DFT results

MnFe6Co in P4/mmm, ordered, space group P4/mmm, 100% unlike pairs
functional: PBEsol
density of states within about 0.4 eV of the Fermi level: 1.026 states/eV per atom
spin polarisation near the Fermi level: 25.74 %
largest spin moment on one atom: 2.340 μB

AlN, (10-10) in-plane biaxial strain of +1.6%
functional: HSE06
computed band gap: 5.4 eV
observed: unstrained AlN (adamantine, P63mc): band gap = 6.2 eV (300 K)

FeCo2Ni in P4/mmm
functional: EAM (force field)
bulk modulus: 161 GPa

In3GaP4 in Pmmm, at 3 GPa
functional: PBEsol
volume: 19 Å³ per atom

Nb2CrO6 in P42/mnm
functional: PBE+U
net moment: 0.4 μB per atom

BaNi2P2 in I4/mmm, (001) in-plane biaxial strain of +1%
functional: PBE
computed band gap: 0.0 eV
observed: unstrained BaNi2P2 (I4/mmm): band gap = 0 eV (a metal, no gap)

AgInS2 in R-3m
functional: PBEsol
density of states within about 0.2 eV of the Fermi level: 0.148 states/eV per atom

rutile SnO2 in P42/mnm
functional: PBE+D3(BJ)
volume: 13 Å³ per atom
observed: volume = 11.92 Å³/atom (diffraction)

NbFeGe in Ima2
functional: PBE
net moment: 0.0 μB per atom

YInAl2N4 in Pmmm, at 2.5 GPa
functional: HSE06@PBE
computed smallest direct gap: 2.463 eV

GaBNP in P3m1, at 0.5 GPa
functional: LDA
density of states within about 0.2 eV of the Fermi level: 0.147 states/eV per atom

Hg2Si2S3Te3 in C2/m
functional: rev-vdW-DF2
mean distance from the Hg site to its 6 nearest neighbours: 2.955 Å